First-principles data

formula & symmetry & method & heat of formation [eV atom⁻¹] & measured \\
\hline
PtNi & R$\bar{3}$m, no. 166 & PBEsol & -0.05 & PtNi (P4/mmm): formation enthalpy -0.096 eV/atom (298 K, calorimetry) \\
NbAl & Cmmm, no. 65 & r2SCAN & -0.33 & - \\
InGaScN$_{3}$ & I4mm, no. 107 & SevenNet-0 (machine-learned potential) & -0.55 & - \\
Co3Pt2Cu2 & I4/mmm & PET-OMat-S (machine-learned potential) & -0.06 & - \\